Simulation summary

| formula | symmetry | system | method | remark | result | lab value |
|---|---|---|---|---|---|---|
| ZnCd2Se3 | Cc | - | DFT (LDA) | - | theoretical smallest direct gap 0.440 eV | ZnCd2Se3 (alloy, P63mc): band gap = 1.99 eV (295 K, photoluminescence) |
| NbTaTi | I4mm | - | DFT (LDA) | - | energy of formation 0.04 eV/atom | - |
| GeSn10C | P3m1 | - | GFN1-xTB (tight binding) | - | volume 29.1 Å³/atom | - |
| YTi2N3 | P-3m1 | - | DFT (r2SCAN) | - | density of states within about 0.2 eV of the Fermi level 0.338 states/eV per atom; Drude plasma energy (mean over directions) 4.962 eV; Drude plasma energy (in the basal plane) 5.248 eV; Drude plasma energy (along c) 4.335 eV; resistivity times mean free path, ρλ (mean over directions) 12.13 10⁻¹⁶ Ω m²; resistivity times mean free path, ρλ (in the basal plane) 10.51 10⁻¹⁶ Ω m² | - |
| Li2GeTe3 | Imm2 | - | DFT (r2SCAN) | - | lowest optical phonon at the zone centre (negative if imaginary) 27.16 cm⁻¹ | - |
| O1-NiO2 | - | - | MACE-MPA-0+D3(BJ) (machine-learned potential) | doubtful: it relaxed to a cell whose proportions differ from the given one's by over 8% | lowest optical phonon at the zone centre (negative if imaginary) 435.9 cm⁻¹ | - |
| GaCuHf2 | Amm2 | - | HISS | - | density of states within about 0.2 eV of the Fermi level 0.548 states/eV per atom; mean Fermi velocity 5.127 10⁵ m/s | - |
| titanite-type CaGe2O5 | C2/c | under uniaxial strain of -3% in the [010] direction | DFT-PBEsol | without LO-TO splitting | top optical phonon 854 cm-1 | - |
| PdHfHg | P4/nmm | - | hybrid DFT (HSE06) | without LO-TO splitting | top optical phonon 170 cm-1 | - |
| GaRuMg | Cmcm | - | DFT-PBEsol | - | longitudinal speed of sound in a polycrystal 4.667 km/s; transverse speed of sound in a polycrystal 2.831 km/s; elastic Debye temperature 373.7 K | - |
| Hf3MoRu2 | P4/mmm | - | DFT (r2SCAN) | without LO-TO splitting | top optical phonon 222 cm-1 | - |
| Ge2PtS2Te | P3m1 | - | hybrid DFT (HSE06) | - | volume 19.8 Å³/atom | - |